ordered Ta0.5Nb0.5PtPd4 [#12] (+4.5% uniaxial strain along [100]) was studied in hybrid DFT (HSE06), where its mean atomic volume equals 15 Å³ per atom.
Cl4K2Te [#139] was studied in PBE0 (remark: without LO-TO splitting), where its highest-frequency Γ mode without LO–TO splitting equals 265 cm^-1.
Within PET-MAD-S 1.6+D3(BJ) (machine-learned potential), I4K2Se [#139] is found to have a bulk modulus B of 11 GPa.
Within SevenNet-l3i5 (machine-learned potential), CN2NbTa2 [#40] is found to have an isotropic shear modulus μ (Hill approximation) of 119.0 GPa, a VRH-averaged elastic modulus E of 315.0 GPa, an isotropic Poisson ratio (VRH) of 0.323, an aggregate compressional wave velocity VP of 6.264 km/s, a transverse acoustic velocity vT in polycrystalline form of 3.201 km/s and a Debye temperature derived from elastic moduli of 469.1 K.
ordered TaGe0.25Si1.75 [#25] was studied in SevenNet-l3i5 (machine-learned potential), where its isotropic shear modulus μ (Hill approximation) equals 84.86 GPa, its VRH-averaged elastic modulus E equals 227.1 GPa, its isotropic Poisson ratio (VRH) equals 0.338, its aggregate compressional wave velocity VP equals 6.089 km/s, its transverse acoustic velocity vT in polycrystalline form equals 3.014 km/s and its Debye temperature derived from elastic moduli equals 411.1 K.
the lanthanum gold zinc germanide LaAuZn2Ge [#42] was studied in DFT (PBEsol), where its density of electronic states g(E) within roughly 0.4 eV on either side of the Fermi level equals 0.392 states/eV per atom.
Within DFT (PBEsol), SrCd3In6O12Te [R3m] (remark: doubtful) is found to have an average ε∞ of 4.641 and a polarization-averaged long-wavelength refractive index of 2.154.
AsNbPW [#44] was studied in DFT (PBEsol), where its electrical resistivity at 300 K equals 20 micro-ohm cm.
Pb4Se2STe [Cmmm] was studied in DFT (r2SCAN) (remark: doubtful), where its electron effective mass m* equals 0.15 mₑ.
K2O3Se [#164] was studied in DFT (r2SCAN), where its electron effective mass m* equals 1.29 mₑ.
Within HSE06+BSE, ordered SrS0.25Se0.75 [#47] is found to have a n_BSE(589 nm) of 2.501.
Within MACE-MPA-0 (machine-learned potential), alpha-V2O5 [Pmmn] (+4.5% uniaxial strain along [010], other dimensions held) (remark: doubtful: it relaxed to a cell whose proportions differ from the given one's by over 8%; without LO-TO splitting) is found to have a highest-frequency Γ mode without LO–TO splitting of 1015 cm^-1. When unstrained V2O5 (Pmmn) is measured, the highest zone-centre phonon is 992 cm⁻¹ (Raman spectroscopy).